Calculated properties

TM predicts that hexagonal Hf3PtCu2Zn3 (space group P-62m) has a density of states within about 0.2 eV of the Fermi level of 0.793 states/eV per atom.
DFT-HSE06 gives HfTi2Mo2N5 (space group R-3m) an energy of formation of -1.10 eV per atom.
DFT-r2SCAN predicts that Mo10Si6C (space group P-31m) (on the lattice of Nb10Si6C) has a density of states within about 0.4 eV of the Fermi level of 0.859 states/eV per atom.
PET-MAD-S 1.6 (machine-learned potential) predicts that orthorhombic B3Al4As6Sb (space group Imm2) has a lowest optical phonon at the zone centre (negative if imaginary) of 56.45 cm⁻¹.
mBJ gives Mg2BeCd3Te6 (space group P3m1) (-1% biaxial strain in the (0001) plane) a calculated smallest direct gap of 2.025 eV.
DFT-PBEsol gives cubic perovskite cesium lead chloride ((001)-plane biaxial strain: -3%) a volume of 33.4 Å³ per atom. When unstrained CsPbCl3 (Pm-3m) is measured, the volume is 35.22 Å³/atom (diffraction).
HISS predicts that monoclinic CsIBr (space group C2/m) (C2/m site ordering, fraction of unlike pairs = 50%) (remark: doubtful: it includes the strain energy of another functional's geometry) has an energy relative to the Cm order with 100% unlike pairs of -52.11 meV/atom.
DFT-PBEsol gives tetragonal FeIrO4 (space group I4_1md) a net moment of 0.00 μB per atom.
OFR2 predicts that orthorhombic TaRh2 (space group Cmcm) has a calculated band gap of 0.00 eV.
MACE-MPA-0 (machine-learned potential) gives tetragonal TmAgSe2 (space group P-42_1m) a lowest optical phonon at the zone centre (negative if imaginary) of 39.75 cm⁻¹.
PET-MAD-S 1.6+D3(BJ) (machine-learned potential) gives trigonal La2STeH2 (space group P-3m1) (uniaxially strained by +3% along [1-100], zero transverse strain) an energy relative to the unstrained cell of 7.405 meV/atom and a uniaxial stress, positive in tension of 3.766 GPa.
rev-vdW-DF2 predicts that HfTiBr6 (space group P-31m) (+4.5% biaxial strain in the (11-20) plane) (remark: doubtful: the k-mesh, or the interpolation on it, may be too coarse) has a net moment of 0.07 μB per atom.